DFT results

* LuAgOSe (space group P4/nmm): PBEsol (remark: without LO-TO splitting) highest zone-center phonon frequency 523 cm-1
* Ru₂CoAl₄ (space group R3̄m), -2% [112̄0] uniaxial strain: r2SCAN (remark: without LO-TO splitting) highest zone-center phonon frequency 368 cm-1
* zinc-blende SiGe (space group F-43m), +1.2% biaxial strain in the (110) plane: PBEsol (remark: without LO-TO splitting) highest zone-center phonon frequency 401 cm-1; vs measured: Si0.5Ge0.5 (diamond-type random alloy, Fd-3m): highest zone-centre phonon = 490 cm⁻¹ (film, 300 K, Raman scattering)
* NiAl3 (space group C2/m), -1% uniaxial strain along [100]: r2SCAN (remark: without LO-TO splitting) highest zone-center phonon frequency 410 cm-1
* InAl4BiSb4 (space group Cm): PBEsol (remark: without LO-TO splitting) highest zone-center phonon frequency 310 cm-1
* Cs3RbAs4H4 (space group P1), at 3 GPa: r2SCAN (remark: without LO-TO splitting) highest zone-center phonon frequency 2041 cm-1
* CsRbK₂CdAs₂ (space group R3m): MACE-MPA-0 (machine-learned potential) (remark: without LO-TO splitting) highest zone-center phonon frequency 243 cm-1
* Sr₄BiTe₂Br (space group I4/mmm): PBEsol+D3 (remark: without LO-TO splitting) highest zone-center phonon frequency 142 cm-1
* Hg5SSe2Te2 (space group R3m): PET-OMAD-S+D3(BJ) (machine-learned potential) (remark: without LO-TO splitting) highest zone-center phonon frequency 261 cm-1
* HfNbRuCu (space group Pmmm): HSE06 (remark: without LO-TO splitting) highest zone-center phonon frequency 223 cm-1
* Pd₄Se (space group P4̄2₁c), -3% equibiaxial strain in (001), other strain components zero: PBEsol (remark: without LO-TO splitting) highest zone-center phonon frequency 267 cm-1
* Cs₂KRbSe₂ (space group P4̄m2): PBEsol (remark: without LO-TO splitting) highest zone-center phonon frequency 107 cm-1